DFT results

## selenium (Se) in P3121, (0001) biaxial strain, ε = +3%
PBE+D3(BJ) results
lattice constant a: 4.183 Å
lattice constant c: 5.056 Å
density: 5.136 g/cm³
mean distance to the nearest neighbour: 2.430 Å
shortest distance from Se to its first shell of neighbours: 2.430 Å
longest distance from Se to its first shell of neighbours: 2.430 Å
expt.: unstrained Se (gray (hexagonal), P3121): a = 4.36, c = 4.95 Å; unstrained Se (metallic, P3121): density 4.79 g/cm³ (298 K)

## Ge5SiN8 in Pm, ε_[010] = +1.5%, uniaxial
DFT (PBE) results
lattice constant a: 8.008 Å
lattice constant b: 3.125 Å
lattice constant c: 8.026 Å
density: 4.799 g/cm³
mean distance to the nearest neighbour: 1.825 Å
shortest distance from Si to its first shell of neighbours: 1.746 Å

## Al3YLa2O9 in Cmmm
DFT (PBE) results
lattice constant a: 5.341 Å
lattice constant b: 16.01 Å
lattice constant c: 3.774 Å
density: 6.090 g/cm³
mean distance to the nearest neighbour: 2.035 Å

## AlB6N7 in Fmm2
r2SCAN+D3(BJ) results
lattice constant a: 6.465 Å
lattice constant b: 18.25 Å
lattice constant c: 4.447 Å
density: 2.404 g/cm³
mean distance to the nearest neighbour: 1.461 Å

## ZnCd2MgS4 in Pm, (001) biaxial strain, ε = -1.2%
DFT (PBEsol) results
lattice constant a: 6.464 Å
lattice constant b: 3.950 Å
lattice constant c: 7.045 Å
density: 4.087 g/cm³
mean distance to the nearest neighbour: 2.397 Å
shortest distance from Cd to its first shell of neighbours: 2.484 Å

## KRbAs2F12 in P-1, (001) biaxial strain, ε = -1.6%
DFT (PBEsol) results
lattice constant a: 4.920 Å
lattice constant b: 4.923 Å
lattice constant c: 10.10 Å
density: 3.517 g/cm³
mean distance to the nearest neighbour: 1.898 Å
shortest distance from As to its first shell of neighbours: 1.749 Å

## Hf2GeSiO8 in Cmm2
r2SCAN meta-GGA results
lattice constant a: 6.412 Å
lattice constant b: 6.456 Å
lattice constant c: 6.036 Å
density: 7.785 g/cm³
mean distance to the nearest neighbour: 1.870 Å
shortest distance from O to its first shell of neighbours: 1.787 Å

## delafossite copper aluminum oxide in R-3m, (0001) biaxial strain, ε = +0.8%
DFT (PBEsol) results
lattice constant a: 2.874 Å
lattice constant c: 16.88 Å
density: 5.056 g/cm³
mean distance to the nearest neighbour: 1.870 Å
shortest distance from Al to its first shell of neighbours: 1.916 Å
longest distance from Al to its first shell of neighbours: 1.916 Å
expt.: unstrained CuAlO2 (delafossite, R-3m): density 5.06 g/cm³; unstrained CuAlO2 (rhombohedral, R-3m): a = 2.864, c = 16.95 Å

## ZrNb3O8 in Cmmm, (010) biaxial strain, ε = +2.4%
r2SCAN meta-GGA results
lattice constant a: 7.251 Å
lattice constant b: 9.830 Å
lattice constant c: 3.625 Å
density: 6.400 g/cm³
mean distance to the nearest neighbour: 2.177 Å
shortest distance from Zr to its first shell of neighbours: 2.210 Å

## GdPt3 in Pm-3m
DFT (PBEsol) results
lattice constant a: 4.080 Å
density: 18.15 g/cm³
mean distance to the nearest neighbour: 2.885 Å
expt.: a = 4.091 Å (diffraction)

## Sn4AgAu3 in R3, (0001) biaxial strain, ε = +1%
DFT (PBE) results
lattice constant a: 8.842 Å
lattice constant c: 8.153 Å
density: 10.59 g/cm³
mean distance to the nearest neighbour: 2.902 Å
shortest distance from Ag to its first shell of neighbours: 2.990 Å
longest distance from Ag to its first shell of neighbours: 3.120 Å

## CaBaSb4O12 in P-31m, (0001) biaxial strain, ε = +1.6%
DFT (PBEsol) results
lattice constant a: 5.390 Å
lattice constant c: 10.64 Å
density: 5.314 g/cm³
mean distance to the nearest neighbour: 2.079 Å
shortest distance from Sb to its first shell of neighbours: 2.012 Å
longest distance from Sb to its first shell of neighbours: 2.028 Å

## Fe12Pr2P7 in P-6
DFT (PBE) results
lattice constant a: 9.049 Å
lattice constant c: 3.696 Å

## SiGe in Imm2
DFT (PBE) results
lattice constant a: 3.953 Å
lattice constant b: 13.05 Å
lattice constant c: 6.843 Å
density: 3.790 g/cm³
mean distance to the nearest neighbour: 2.409 Å
shortest distance from Si to its first shell of neighbours: 2.391 Å

## Pb8ZnPd in C222, (010) biaxial strain, ε = +0.8%
DFT (PBEsol) results
lattice constant a: 6.753 Å
lattice constant b: 12.05 Å
lattice constant c: 6.772 Å
density: 11.02 g/cm³
mean distance to the nearest neighbour: 2.891 Å
shortest distance from Pb to its first shell of neighbours: 2.866 Å

## CoFeF4 in Cmmm, ε_[010] = -2.4%, uniaxial
DFT (PBE) results
remark: doubtful
lattice constant a: 6.674 Å
lattice constant c: 3.294 Å
shortest distance from Fe to its first shell of neighbours: 2.010 Å
longest distance from Fe to its first shell of neighbours: 2.104 Å